MoMnN$_2$ (P6$_3$/mmc) by r²SCAN (remark: not the ground state) → frequency of the lowest Γ-point optical mode (negative values denote imaginary frequencies) 90.31 1/cm
InCl$_2$Br (Cm) by HSE06+D3 → crystal density 3.730 g cm⁻³, mean nearest-neighbor separation 2.568 Å, lattice parameter along the a axis 6.614 Å, length of lattice vector b 11.31 Å, unit-cell parameter c 6.677 Å, lattice parameter β (conventional cell) 108.7 °
KTaF6 (R-3m) by HSE06 (remark: doubtful: it includes the strain energy of another functional's geometry) → relative energy vs. the R-3 polymorph 31.22 meV/atom
Ga2Al3N5 (I4/mmm) by HSE06 → theoretical minimum direct band gap 4.277 eV; vs experimental value: Al0.6Ga0.4N (alloy, wurtzite, P63mc): band gap 4.72 eV (film, 295 K, optical transmission)
Pb2SeTe (P-6m2) by r²SCAN+SOC → ΔE$_f$ -0.37 eV per atom
YTi2TaO8 (I-4m2), on the lattice of LaTi2TaO8 by DD-r²SCANH → theoretical bandgap 4.85 eV
Cd$_2$Pd$_2$MgBa (P-3m1), at the lattice parameters of BaMgPd$_2$Zn$_2$ by AM05 → DOS within ~0.2 eV of E$_F$ 0.380 states/eV per atom
MoTaSi (Fmmm) by PBEsol → bulk resistivity at room temperature 53.4 micro-ohm cm
CuPtLa$_2$N (P4/mmm) by HSE06 → theoretical bandgap 0.00 eV
Hf4SnC2As (P-6m2) by PBEsol → bulk resistivity at room temperature 17.5 micro-ohm cm
Na2Ti2O5 (C2/m) by r²SCAN+D3(BJ)-ATM (remark: doubtful: it includes the strain energy of another functional's geometry) → ΔE$_f$ -2.88 eV per atom; vs experimental value: Na2Ti2O5 (phase not stated): formation enthalpy -2539.7 kJ/mol (298 K)
AlTa$_2$C (R3m) by PBEsol → bulk modulus 206 GPa; vs experimental value: AlTa2C (MAX phase, P63/mmc): bulk modulus 251 GPa
Ga$_3$InTe$_2$Se$_2$ (R3m), +0.5% (0001) biaxial strain by r²SCAN+D3(BJ) → cell volume per atom 28.7 Å³/atom
Co2CdGe2 (C2/m) by LDA → DOS within ~0.4 eV of E$_F$ 0.924 states/eV per atom
orthorhombic germanium monosulfide (Pnma), under uniaxial strain of -1.6% in the [001] direction by LDA (remark: doubtful: it relaxed to a cell whose proportions differ from the given one's by over 8%) → cell volume per atom 19.0 Å³/atom; vs experimental value: unstrained GeS (Pnma): volume 20.54 Å³/atom (diffraction)
NiAs-type scandium monotelluride, +2% (11-20) biaxial strain by LDA → cell volume per atom 24.5 Å³/atom